Calculated properties

HSE06 run on PbBiO(AsO4) (C2/m) finished: theoretical energy band gap = 3.75 eV
r2SCAN run on copper scandium oxide (Cu3ScO6) (C2/m) finished: theoretical energy band gap = 0.72 eV
HSE06 run on magnesium cadmium telluride (Mg4CdTe5) (P3m1) finished: theoretical energy band gap = 2.49 eV
G0W0 with spin-orbit coupling run on gallium aluminum antimonide (GaAl4Sb5) (Imm2) finished: theoretical energy band gap = 1.57 eV [measured: Al0.8Ga0.2Sb (alloy, F-43m): band gap = 1.49 eV (300 K, cast ingot, p-type 8.6e17 to 2.8e18 cm-3, optical)]
HSE06 run on Tm2Si9B36C (Cm) (remark: 4f levels left out) finished: theoretical energy band gap = 1.88 eV
HSE06 run on Ag7CuCr8Hf8S32 (Fmm2) finished: theoretical energy band gap = 1.56 eV
HSE06 run on Sc3GaO6 (R-3) finished: theoretical energy band gap = 6.26 eV
r2SCAN run on La2Co2Ag intermetallic (Cmmm) finished: theoretical energy band gap = 0.00 eV
r2SCAN run on Zr4FeZn3 intermetallic (Im-3m) finished: theoretical energy band gap = 0.00 eV
HSE06 run on barium cerium chromium oxide (Ba3CeCr2O9) (P-3m1) finished: theoretical energy band gap = 2.30 eV
DD-RSH-CAM with spin-orbit coupling run on strontium cadmium arsenide (SrCd2As2) (P-3m1) finished: theoretical energy band gap = 0.90 eV
r²SCAN+rVV10 run on 2H-vanadium(IV) selenide finished: theoretical energy band gap = 0.31 eV
DD-r²SCANH run on calcium magnesium fluoride (CaMgF4) (P21/c) finished: theoretical energy band gap = 13.36 eV
HSE06 run on lithium neodymium titanium oxide (LiNdTiO4) (P4/nmm) (remark: 4f levels left out) finished: theoretical energy band gap = 4.07 eV
G0W0 with spin-orbit coupling run on Ba3MgNb2O9 (P-3m1) finished: theoretical energy band gap = 4.68 eV
r2SCAN run on yttrium scandium sulfide (Y2ScS3) (P-3m1) finished: theoretical energy band gap = 0.00 eV
r2SCAN run on Ag4HgGe2S7 (Cc) finished: theoretical energy band gap = 0.91 eV
r2SCAN run on nickel iridium antimonide (NiIr3Sb8) (P2/m) finished: theoretical energy band gap = 0.00 eV
HSE06 run on Sm3GaO6 (Cmc21) (remark: 4f levels left out) finished: theoretical energy band gap = 5.31 eV
HSE06 run on indium aluminum arsenide (InAl3As4) (P-43m) finished: theoretical energy band gap = 2.19 eV
HSE06 run on tetragonal barium dioxide (I4/mmm) finished: theoretical energy band gap = 3.82 eV
r²SCANh run on Cu9Al27BiAs17Se18 (Pmm2) finished: theoretical energy band gap = 1.95 eV
r2SCAN run on manganese iron silicide (Mn3Fe3Si2) (R3m) finished: theoretical energy band gap = 0.00 eV
HSE06 run on calcium rhenium nitride (CaReN3) (C2/c) finished: theoretical energy band gap = 2.83 eV
HSE06 run on X1-gadolinium orthosilicate finished: theoretical energy band gap = 6.50 eV [measured: band gap = 5.95 eV]
HSE06 run on scandium molybdenum nitride (Sc3MoN4) (Pm-3m) finished: theoretical energy band gap = 0.82 eV
HSE06 run on strontium zirconium oxide (Sr2ZrO4) (Pbam) finished: theoretical energy band gap = 5.11 eV
HSE06 run on Tl4As2S5 (Cm) finished: theoretical energy band gap = 1.54 eV
HSE06 run on Ba2Zr6BCl17 (I4/m) finished: theoretical energy band gap = 1.74 eV
HSE06 run on rhombohedral diantimony tritelluride (R-3m) finished: theoretical energy band gap = 0.44 eV [measured: band gap = 0.28 eV]
HSE06 run on rhombohedral dibismuth tritelluride (R-3m) finished: theoretical energy band gap = 0.85 eV [measured: band gap = 0.17 eV (rhombohedral tetradymite)]
HSE06 run on Mg2O(SO4) (C2/m) finished: theoretical energy band gap = 6.51 eV